Sr$_{3}$PbS$_{4}$ (#123) | PBEsol | formation energy: -1.79 eV atom⁻¹
TlFe₇N₂ (P4/mmm, tetragonal) | SOGGA | formation energy: -0.07 eV atom⁻¹
inverse Heusler Mn$_{2}$CoAl | TASK | maximum spin magnetic moment on a single atom: 3.662 μB
tetrapotassium cadmium hexachloride (#167), biaxial ε$_{∥}$ = +3%, (0001) plane | HSE06 | lattice parameter a: 12.61 angstrom | c: 14.80 angstrom | calculated density: 2.354 g/cm³ | average nearest-neighbor distance: 2.872 angstrom | shortest Cd–neighbor distance in the first coordination shell: 2.667 angstrom | longest Cd bond length in the first coordination shell: 2.667 angstrom; vs lab value: unstrained K4CdCl6 (R-3c): a = 11.87, c = 14.95 Å (diffraction), density = 2.655 g/cm³ (single crystal, 293 K, flotation)
CuSnBi (#107) | rVV10 | near-Fermi-level density of states (DOS, window half-width ≈ 0.2 eV): 0.479 states/eV per atom
BaSrFe$_{2}$O$_{6}$ (#123), +4.5% [001]/[100] shear strain | vdW-DF | total magnetic moment per atom: 0.72 Bohr magnetons per atom
Mn$_{2}$Co$_{21}$B$_{6}$ (#225), biaxial ε$_{∥}$ = -1.5%, (001) plane | PBEsol | near-Fermi-level density of states (DOS, window half-width ≈ 0.4 eV): 1.210 states/eV per atom | spin polarization near the Fermi level: -16.59 % | maximum spin magnetic moment on a single atom: 2.212 μB | strain energy E$_{s}$: 5.571 meV atom⁻¹ | mean biaxial stress (tension positive): -6.674 GPa
NbSn$_{3}$S$_{5}$Se$_{3}$ (#8) | PBEsol | near-Fermi-level density of states (DOS, window half-width ≈ 0.4 eV): 0.302 states/eV per atom
PdAuSn (#160) | PET-OMat-S (machine-learned potential) | elastic constant C$_{11}$: 85.19 GPa | elastic constant C$_{12}$: 78.65 GPa | elastic constant C$_{13}$: 84.88 GPa | elastic constant C$_{33}$: 131.4 GPa | elastic constant C$_{44}$: 43.17 GPa
Y$_{3}$NbO$_{7}$ (#62) | r²SCAN | harmonic average of the effective mass of holes over crystal directions: 2.946 mₑ
Ru2CoNiSi4 (Cmmm), +0.5% biaxial strain in the (010) plane | SevenNet-0 (machine-learned potential) | atomic volume: 12.1 A^3/atom
ScPt$_{6}$Ag (#123), biaxial ε$_{∥}$ = +1.6%, (001) plane | MACE-MPA-0 (machine-learned potential) | strain energy E$_{s}$: 4.838 meV atom⁻¹ | mean biaxial stress (tension positive): 2.904 GPa
YCdAl$_{4}$ (#216) | HSE06 | near-Fermi-level density of states (DOS, window half-width ≈ 0.2 eV): 0.642 states/eV per atom
uranium monoantimonide (#225) | rVV10 | total magnetic moment per atom: 1.39 Bohr magnetons per atom
Mg$_{2}$PbZn$_{2}$Te$_{5}$ (#160) | r2SCAN0 | calculated band gap: 2.33 eV
GaAlBSb$_{3}$ (#9), P1 ordering, 71% unlike pairs | HSE06 | energy relative to the ordered Cm structure: -19.58 meV atom⁻¹ | harmonic average of the effective mass of holes over crystal directions: 0.193 mₑ